Calculated properties

crystal  space group  case  theory  remark  net magnetic moment μ [μ_B/atom]  experimental value
Ni2In  Fd-3m  on the lattice of Cu2In  PBEsol+SOC  -  0.00  -
hexagonal HoCo3B2  P6/mmm, hexagonal  uniaxial [11-20] strain of +3%  PBEsol+SOC  doubtful: the cells may be in different spin or electronic states, so their differences needn't come from the stated change  0.67  unstrained HoCo3B2 (P6/mmm): saturation moment per atom = 1.627 μB (magnetization at 4.2 K up to 7 T)
orthorhombic TaVPt6  Cmmm, orthorhombic  biaxially strained by +2.4% in the (001) plane, cell otherwise fixed  GGA-PBEsol  -  0.09  -
orthorhombic V2Mn3Al  Cmmm, orthorhombic  uniaxial [100] strain of +0.8%  r²SCAN  doubtful  0.68  -
rutile chromium dioxide  -  -  AM05  not the ground state  0.00  saturation moment per atom = 0.677 μB (extrapolated to 0 K)
L12 MnPt3  -  (111) biaxial strain, ε = -1%  PBEsol+SOC  -  1.04  unstrained MnPt3 (Pm-3m): saturation moment per atom = 1.01 μB
triclinic CuV2O6 (copper metavanadate)  P-1, triclinic  uniaxial [001] strain of -1%  SCAN+rVV10  -  0.11  -
rhombohedral VS2 (vanadium disulfide)  R-3m, rhombohedral  -  r2SCAN+D3(BJ)  -  0.32  -
tetragonal CoTiNi2N  P4/mmm, tetragonal  lattice parameters set to CoPtNi2N values  MS0  -  0.25  -
MnCo3B2  Fmm2  -  GGA-PBEsol  -  0.85  -
tetragonal FeCoNi2  P4/mmm, tetragonal  (001) biaxial strain, ε = -2%  OFR2  -  1.38  -
orthorhombic CoPdNi4  Cmmm, orthorhombic  -  BLYP  -  0.76  -
rhombohedral MnSiO3 (manganese metasilicate)  R-3, rhombohedral  (0001) biaxial strain, ε = +0.8%  HSE  -  0.00  -
Zn5NiO6  C2/m  +4.5% shear strain between [100] and [010]  r2SCAN+rVV10  -  0.17  -
tetragonal Sr2EuAl  P4mm, tetragonal  -  GGA-PBEsol  -  1.82  -
MnAu2Ga  Fm-3m  +2.4% uniaxial strain along [110]  BLYP  -  0.99  -
tetragonal Pb2Fe2OS2F2  I4/mmm, tetragonal  at p = 2 GPa  r²SCAN  -  0.89  -
cubic CrGe (chromium monogermanide)  P213, cubic  (001) biaxial strain, ε = +1%  rev-vdW-DF2+SOC  -  0.49  -
cubic TiCoNiAl  F-43m, cubic  -  OFR2  -  0.42  -
Heusler FeCo2In  -  -  PBEsol+SOC  -  1.28  -
rhombohedral Ni3O8  R-3, rhombohedral  -  HSE  not the ground state  0.36  -
tetragonal LuTi2Mn3  P4/mmm, tetragonal  -  PBEsol+U  -  0.56  -
tetragonal Cs2NiF5  P4/mmm, tetragonal  -  HSE  -  0.00  -
rhombohedral W2CoIr3  R-3m, rhombohedral  lattice parameters set to Nb2CoIr3 values  MS-PBEl  -  0.33  -
cubic FeNi2Ge  Fm-3m, cubic  -  HSEsol  -  0.91  -
monoclinic CsVS2  C2/c, monoclinic  uniaxial [010] strain of -3%  r²SCAN  -  0.00  -
orthorhombic FePt (iron platinum)  Pmma, orthorhombic  -  HSE  -  0.00  FePt (L1_0, P4/mmm): saturation moment per atom = 1.7 μB (approximate value, magnetometry)
tetragonal NbCo2Cu  P4/mmm, tetragonal  lattice parameters set to NbRh2Cu values  DFT-LDA  -  0.00  -
monoclinic ordered SnMnS1.5Te0.5  Pm, monoclinic  -  HSEsol  -  0.00  -
orthorhombic YMnAl2  Cmcm, orthorhombic  -  HSE  -  0.90  -
hexagonal VMoS2Se2  P-6m2, hexagonal  -  r2SCAN+rVV10+SOC  -  0.16  -
hexagonal TiAg3  P63/mmc, hexagonal  -  HSE  -  0.52  -